Calculated properties

BN [P-6m2] by rev-vdW-DF2 => calculated Eg 4.29 eV [measured: optical gap = 6.04 eV (deep-UV cryogenic micro-photoluminescence of the exciton)]
LaRhSi3 (1 0 0) surface [#107], slab thickness = 8.6 Å by DFT (PBE) => calculated Eg 0.00 eV [measured: bulk LaRhSi3 (I4mm): band gap = 0 eV (a metal, no gap)]
CoFeSi2 (1 0 0) surface [#4], slab thickness = 4.4 Å by DFT-LDA => calculated Eg 0.00 eV
α-GeTe [#160] by GLLB-SC => calculated Eg 0.69 eV [measured: optical gap = 0.8 eV (crystalline, approximate absorption edge, probably Burstein-shifted above the true gap)]
Cd2SSe (11-20) surface [#156], slab thickness = 8.4 Å by DFT (r2SCAN) => calculated Eg 2.13 eV
AlBN2 (0 1 0) surface [#31], slab thickness = 15.1 Å by DFT (PBEsol) (remark: doubtful: the gap is so narrow that the bands may be crossed or inverted) => calculated Eg 0.09 eV
BiSbSeTe2 [#160] by revPBE+D3 => calculated Eg 0.27 eV
β-LiPb (1 1 0) surface, slab thickness = 5.0 Å by DFT (PBEsol) => calculated Eg 0.00 eV
PbTe, (001) film, about 10 Å thick, with Cd for the outermost Pb by hybrid DFT (HSE06) => calculated Eg 0.00 eV
CuO (1 0 1) surface [#131], slab thickness = 10.3 Å by DFT (PBE) => calculated Eg 0.00 eV
Pb2SSe (1 1 0) surface [#99], slab thickness = 9.2 Å by HSE06@PBE => calculated Eg 1.41 eV [measured: bulk PbS0.5Se0.5 (alloy, Fm-3m): band gap = 0.33 eV (300 K)]
O3-CoNaO2 [#166] by DFT (PBE) => calculated Eg 0.90 eV